We ran HSE on monoclinic Zn₃HgSe₂Te₂ [#6] and found that its calculated band gap is 0.97 eV.

We ran DD-r2SCANH on orthorhombic perovskite InYO₃ (under biaxial strain of -0.8% in the (010) plane) and found that its calculated band gap is 5.39 eV. Measurements on unstrained InYO3 (P63cm) find a band gap of 3.8 eV (powder, diffuse reflectance edge).

When W3SnS7Se [P3m1] is calculated with HSE06+D3(BJ) (remark: doubtful), the calculated band gap is 0.33 eV.

We ran HSE on monoclinic K₅H₄F [#12] and found that its calculated band gap is 4.88 eV.

We ran DD-r2SCANH on A-type Y₂O₃ [#164] (biaxially strained by +2.4% in the (0001) plane, cell otherwise fixed) and found that its calculated band gap is 6.59 eV. Experimentally, unstrained Y2O3 (Ia-3) has a band gap of 5.8 eV.

When C2Cl4S2 [P21/c] (at 3 GPa) is calculated with evGW0@PBEsol, the calculated band gap is 4.99 eV.

We ran GAM on orthorhombic intermetallic TaNb₂W₂Mo [#65] and found that its calculated band gap is 0.00 eV.

When wurtzite MgSe [P63mc] is calculated with HSE, the calculated band gap is 3.66 eV. In the lab, MgSe (zincblende, F-43m) shows a band gap of 4.0 eV.

When trigonal Mo₂Ti₂Se₅Te₃ [#156] (under biaxial strain of +3% in the (0001) plane) is calculated with vdW-DF-cx, the calculated band gap is 0.00 eV.

When monoclinic RhNaRb₂I₄Br₂ [#12] (pressure: 4 GPa) is calculated with HSE, the calculated band gap is 1.83 eV.

When Ir3Sn2Pb [R32] is calculated with LDA, the calculated band gap is 0.00 eV.

We ran r²SCAN on eta-AuSn4 [Ccce] (+1.6% biaxial strain in the (010) plane, other dimensions held) and found that its calculated band gap is 0.00 eV.

We ran HSE on MoNi2Ru [P4/mmm] and found that its calculated band gap is 0.00 eV.

We ran AM05+U on monoclinic CdCuAgGeSe₂S₂ [#5] and found that its calculated band gap is 0.36 eV.

We ran HSE on ZrMoZn4 [F-43m] (+0.5% biaxial strain in the (111) plane) and found that its calculated band gap is 0.00 eV.

When CaGaGeH [P3m1] (on the lattice of CaAlGeH) is calculated with HSE, the calculated band gap is 0.89 eV.

When InAl2P2As [Imm2] is calculated with HSE, the calculated band gap is 1.92 eV.

We ran r²SCAN on ZnSiPBi [I212121] and found that its calculated band gap is 0.23 eV.

We ran GGA-PBEsol on cubic intermetallic V₆PtAl [#200] and found that its calculated band gap is 0.00 eV.

When Cs2BaCaZnSe4 [Cm] (+1% biaxial strain in the (010) plane) is calculated with GGA-PBEsol, the calculated band gap is 1.64 eV.

We ran M08-SO on rhombohedral lithium magnesium hydride (LiMgH₃) [#161] and found that its calculated band gap is 7.70 eV.

We ran evGW0@r2SCAN on orthorhombic bismuth tungsten oxide (Bi₂WO₆) [#41] ([010] axis strained by -2.25%, remaining dimensions unchanged) and found that its calculated band gap is 3.61 eV.

We ran RS-DDH on orthorhombic tridymite (SiO₂) [#20] (pressure: 3 GPa) and found that its calculated band gap is 10.24 eV. When SiO2 (amorphous, fused silica) at ambient pressure is measured, the band gap is 9.0 eV (298 K).

We ran LDA on hexagonal intermetallic MgLaZn [#189] and found that its calculated band gap is 0.00 eV.

We ran HSE on tetragonal intermetallic Ca₅Ga [#123] and found that its calculated band gap is 0.00 eV.

When monoclinic Ge₂STe₃ [#8] (under biaxial strain of +1.6% in the (001) plane) is calculated with r2SCAN+rVV10 (remark: doubtful: a label or description may not fit the structure that was computed), the calculated band gap is 0.30 eV.

We ran HSE on tetragonal lead mercury selenide (Pb₆HgSe₇) [#139] and found that its calculated band gap is 0.54 eV.

When rhombohedral Sn₄STe₃ [#166] (under uniaxial strain of +1% in the [11-20] direction) is calculated with r²SCAN, the calculated band gap is 0.00 eV.

When rhombohedral MgGeN₂ [#166] is calculated with HSE06@PBE, the calculated band gap is 3.61 eV. Measurements on MgGeN2 (Pna21) find a band gap of 4.28 eV (film, optical transmittance).

We ran HSE on Mg2SeTe [I-42d] (at 6 GPa) and found that its calculated band gap is 3.56 eV.

We ran HSE on monoclinic Mn₄S₃Se [#8] (remark: not the ground state) and found that its calculated band gap is 1.87 eV.

We ran GW (G0W0@PBEsol) on rhombohedral calcium zinc selenide (Ca₄ZnSe₅) [#166] and found that its calculated band gap is 3.00 eV.